KMgPO4·6H2O (Pmn21): theory against experiment

Formation energy. Measurements give -3717 kJ/mol for KMgPH12O10, or -1.541 eV per atom (formation enthalpy, at 298 K) and -3724.3 kJ/mol for KMgPO4(H2O)6, or -1.544 eV/atom (formation enthalpy, 298 K). Calculations give -1.556 eV/atom with r²SCAN+rVV10 and -1.526 eV/atom with r²SCAN.

Volume. Measurements give 9.47 Å³/atom (diffraction). Calculations give 9.35 Å³/atom with the RPA on the volume (on r²SCAN's orbitals), 9.28 Å³/atom with r²SCAN and 9.15 Å³/atom with r²SCAN+rVV10.